Ac₂Si₂O₇ [P2₁/c, No. 14] was studied in r²SCAN, where its bulk modulus equals 90 GPa.
Ag₄Li₂Te₃ [P2₁/c, No. 14] was studied in r2SCAN+D4, where its bulk modulus equals 44 GPa.
ZrScLi₂Sb₈O₁₅N [C2, No. 5] was studied in r2SCAN+rVV10, where its bulk modulus equals 55 GPa.
Within r2SCAN+rVV10, NiTa₂Se₆ [P3̄m1, No. 164] is found to have a bulk modulus of 43 GPa.
Within r2SCAN+U, Be₄CuO₄F [P3̄m1, No. 164] is found to have a bulk modulus of 191 GPa.
cubic Co₃O₄ was studied in r2SCAN+U, where its bulk modulus equals 220 GPa. When Co3O4 (Fd-3m) is measured, the bulk modulus is 190.5 GPa (polycrystal, 295 K, resonant ultrasound spectroscopy).
Be₉Sb₂SiTe₈ [P4̄m2, No. 115] was studied in r2SCAN+rVV10, where its bulk modulus equals 62 GPa.
Sc₂SrO₄ [Cmcm, No. 63] was studied in r²SCAN, where its bulk modulus equals 155 GPa.
TiTa3N4 [P-6m2] was studied in GGA-PBEsol, where its bulk modulus equals 334 GPa.
In₃Hg₂ [R3̄m, No. 166] was studied in r²SCAN, where its bulk modulus equals 37 GPa.
Li2TiMoO6 [R3] was studied in r²SCAN, where its bulk modulus equals 112 GPa.
Within r²SCAN, frohbergite (FeTe₂) is found to have a bulk modulus of 97 GPa.
Cu2CdSiTe2S2 [C2] was studied in r²SCAN, where its bulk modulus equals 65 GPa.
LuCuO3 [Pnma] was studied in r2SCAN+U+rVV10, where its bulk modulus equals 202 GPa.
zinc-blende HgSe was studied in r2SCAN+D4, where its bulk modulus equals 52 GPa. As measured, it has a bulk modulus of 50 GPa (zincblende).
Within r²SCAN, BeCdSn2P4 [I-4] is found to have a bulk modulus of 72 GPa.
Within r²SCAN, Sc₂K₂Se₃ [R3̄m, No. 166] is found to have a bulk modulus of 27 GPa.
Within GGA-PBEsol, TlKS [Pnma, No. 62] is found to have a bulk modulus of 16 GPa.
scheelite-type ReKO₄ was studied in r2SCAN+rVV10, where its bulk modulus equals 30 GPa. Measurements on it find a bulk modulus of 18 GPa.
AlZn₂BiTe₂ [P3m1, No. 156] was studied in r2SCAN+rVV10, where its bulk modulus equals 49 GPa.
Li4Ca3O5 [R-3m] was studied in r²SCAN, where its bulk modulus equals 103 GPa.
Nb₂Mg₃O₈ [C2/m, No. 12] was studied in r²SCAN, where its bulk modulus equals 118 GPa.
Sc7Ti4N12 [P-1] was studied in r²SCAN, where its bulk modulus equals 209 GPa.
B₃AsSe₂ [P3m1, No. 156] was studied in r2SCAN+rVV10, where its bulk modulus equals 63 GPa.
NiHf₄Si [P4/mcc, No. 124] was studied in r²SCAN, where its bulk modulus equals 143 GPa.
TaHfC₂ [P4/mmm, No. 123] was studied in r²SCAN, where its bulk modulus equals 293 GPa.
Within r²SCAN, NiO₂ [C2/m, No. 12] is found to have a bulk modulus of 197 GPa.
Li4Al3NbO8 [R3m] was studied in r²SCAN, where its bulk modulus equals 157 GPa.
HfSnO4 [Pmmm] was studied in r²SCAN, where its bulk modulus equals 216 GPa.
Within r²SCAN, Re₂SnO₆ [P3̄1m, No. 162] is found to have a bulk modulus of 252 GPa.
Within r²SCAN, ordered Hf₀.₇₅Ti₀.₂₅O₂ [P1̄, No. 2] is found to have a bulk modulus of 191 GPa.
PoTe [P-3m1] was studied in r2SCAN+rVV10, where its bulk modulus equals 26 GPa.